Calculated properties

When unstrained Au5Sn (R32) is measured, the band gap is 0 eV (a metal, no gap). According to DFT-PBEsol, Au5Sn (R32) (+1.5% uniaxial strain along [0001], other dimensions held) has a calculated band gap of 0.00 eV.
According to DFT-HSE06, In2Ga3P3Sb2 (R3m) has a calculated band gap of 0.00 eV.
Experimentally, Ga2O3 (C2/m) has a band gap of 4.8 eV. According to DFT-r2SCAN, β-Ga2O3 (C2/m, no. 12) has a calculated band gap of 2.92 eV.
According to PET-OMAD-S (machine-learned potential), AlTl2H5 (P4/mmm, no. 123) (remark: without LO-TO splitting) has a highest phonon wavenumber at q = 0 (without LO–TO splitting) of 1414 cm^-1.
According to DFT-PBEsol, K3Ta2AsO9 (P-3m1) has a static ε_r of 41.6.
At the DFT-PBEsol level, K5PS (P4/mmm, no. 123) shows an enthalpy of formation of -0.55 eV/atom.
According to r²SCAN+rVV10, MgZn4O5 (I-4m2) has an effective mass of electrons of 0.23 m_e.
At the vdW-DF-cx level, HgNa3F6 (R3, no. 146) (at p = 16 GPa) (remark: doubtful: the average over energy may be far from the value at the Fermi level itself, and can even change the other way) shows a N(E) within ~0.2 eV of E_F of 0.909 states/eV per atom.
At the DFT-r2SCAN level, Zn4Cd2SeS5 (P1, no. 1) (under uniaxial strain of +1% in the [001] direction) (remark: without LO-TO splitting) shows a highest phonon wavenumber at q = 0 (without LO–TO splitting) of 321 cm^-1.
In the lab, unstrained CaWO4 (I41/a) shows a static permittivity of 10.7 (powder, microwave permittivity measurement). At the DFT-r2SCAN level, CaWO4 (I41/a) (+1.5% biaxial strain in the (001) plane, other dimensions held) shows a static ε_r of 10.6.
At the DFT-HSE06 level, GeSiCSn (Cc, no. 9) (at p = 5 GPa) shows a longest Si–neighbour distance in the first coordination sphere of 1.898 angstrom and a volume change of -3.992 %.
At the DFT-r2SCAN level, CuCs3F6 (P-1, no. 2) shows a lowest zone-center optical phonon frequency (negative if imaginary) of 30.32 cm^-1.
At the DFT-r2SCAN level, HgLuYO2 (I4mm, no. 107) (remark: without LO-TO splitting) shows a highest phonon wavenumber at q = 0 (without LO–TO splitting) of 520 cm^-1.
At the r²SCAN+D3(BJ)-ATM level, ordered CaSe0.8Te0.2 (I4/m, no. 87) ((001) biaxial strain, ε_∥ = -3%, ε_⊥ = 0) shows an energy relative to the unstrained structure of 22.79 meV per atom and a mean in-plane stress (negative in compression) of -4.916 GPa.
According to DFT-r2SCAN, Mg2Cd2S3Se (Pmm2, no. 25) (at p = 2 GPa) has a longest Se–neighbour distance in the first coordination sphere of 2.608 angstrom and a volume change of -3.198 %.
According to MS2, GaSc3O (Pm-3m, no. 221) has a N(E) within ~0.4 eV of E_F of 0.647 states/eV per atom.
According to DFT-HSE06, Al4P2AsSb (I-4, no. 82) has a calculated band gap of 1.84 eV.
According to DFT-PBEsol, Y2ZrC2N (C2/m) has an enthalpy of formation of -0.84 eV/atom.
According to DFT-r2SCAN, Sn3P4 (P-43m, no. 215) has a calculated lowest direct band-gap energy E_dir of 1.159 eV.
At the DFT-PBEsol level, InPdHf (Cmcm, no. 63) shows an enthalpy of formation of -0.51 eV/atom.
At the DFT (LDA) level, Mg2Sn2P3As (C2) (+2.25% biaxial strain in the (001) plane, other dimensions held) shows an energy relative to the unstrained structure of 10.41 meV per atom and a mean in-plane stress (negative in compression) of 2.801 GPa.
At the DFT-r2SCAN level, Mg4Pt3AuGa2 (C2) shows a lowest zone-center optical phonon frequency (negative if imaginary) of 49.71 cm^-1.
At the DFT-PBEsol level, Ta2VFe2Co (C2/m) shows a N(E) within ~0.4 eV of E_F of 1.186 states/eV per atom, a spin polarization around the Fermi energy of -3.96 %, a Hill shear modulus of 112.0 GPa, a Young's modulus E in the Hill approximation of 293.3 GPa, a highest zone-center phonon frequency of the computed cell of 345.8 cm^-1 and a maximum site-projected spin moment of 0.410 μ_B.
At the DFT-PBEsol level, Sc2Sr3O6 (I4/mmm, no. 139) ((001) biaxial strain, ε = +1.2%) shows an energy relative to the unstrained structure of 3.069 meV per atom and a mean in-plane stress (negative in compression) of 2.743 GPa.
In the lab, Pb0.8Sn0.2Te (alloy, Fm-3m) shows a band gap of 0.21 eV (300 K, p-type, electrolyte contact, near-surface region, capacitance-voltage extrapolation). According to DFT-HSE06, Pb4SnTe5 (Immm) has a calculated band gap of 0.89 eV.
According to DFT-PBEsol, La2SeSHF (P-6m2) (2 + 2 superlattice) has a directionally averaged hole effective mass (harmonic mean) of 1.686 m_e, a Hill shear modulus of 50.34 GPa, a Young's modulus E in the Hill approximation of 126.6 GPa, a single-crystal elastic constant C11 of 172.6 GPa, a single-crystal elastic constant C12 of 71.06 GPa and a single-crystal elastic constant C13 of 49.13 GPa.
At the DFT-PBEsol level, PtB (P6_3/mmc, no. 194) (remark: without LO-TO splitting) shows a highest phonon wavenumber at q = 0 (without LO–TO splitting) of 658 cm^-1.
At the PET-OMat-S (machine-learned potential) level, InZnAgS3 (Cm, no. 8) shows a Hill shear modulus of 19.21 GPa, a Young's modulus E in the Hill approximation of 51.72 GPa, a ν_H of 0.346, an isotropic aggregate V_P of 4.245 km s⁻¹, an aggregate shear-wave velocity V_S of 2.058 km s⁻¹ and a Θ_D (elastic) of 240.5 K.
At the WC level, InBNP (R3m, no. 160) (at p = 15 GPa) shows a volume of 12.5 A^3/atom.
At the DFT-PBEsol level, Zn2YCaGe2 (P-3m1, no. 164) (using the CaYCu2Ge2 cell parameters) (remark: without LO-TO splitting) shows a highest phonon wavenumber at q = 0 (without LO–TO splitting) of 257 cm^-1.
According to DFT-PBEsol, Ga2ScLa (P4/mmm, no. 123) has a lowest zone-center optical phonon frequency (negative if imaginary) of 89.03 cm^-1.
According to PET-OMat-S (machine-learned potential), ordered Mg0.5Hg0.5Se (I-42d, no. 122) (under uniaxial strain of +2% in the [001] direction) has a lowest zone-center optical phonon frequency (negative if imaginary) of 30.49 cm^-1.